Mn3Fe2Ni5 in P4/mmm by DFT (PBEsol) → net magnetization 1.99 μB per atom
EuMg2Sb2 in P-3m1, trigonal, at 6 GPa by r2SCAN meta-GGA → net magnetization 1.40 μB per atom [lab value: EuMg2Sb2 (trigonal CaAl2Si2-type, P-3m1) at ambient pressure: saturation moment per atom = 1.4 μB (single crystal, in a saturating field, 1.8 K, isothermal magnetization up to 5.5 T)]
CrGaGeMn5 in Amm2, orthorhombic by DFT (PBEsol) (remark: doubtful) → net magnetization 0.78 μB per atom
CoIn2Ni in P4/mmm, tetragonal, -2.4% biaxial strain in the (001) plane by DFT-LDA → net magnetization 0.08 μB per atom
ReSeTe in P-3m1 by HSE03 → net magnetization 0.33 μB per atom
CuMn2SbSe4 in Cm, monoclinic by DFT-LDA → net magnetization 0.00 μB per atom
B2CoFe in P21/m, monoclinic, +3% uniaxial strain along [100], other dimensions held by DFT (PBE) → net magnetization 0.26 μB per atom
CrCuFeGa in P4mm, tetragonal, at 12 GPa by DFT (PBE) → net magnetization 0.00 μB per atom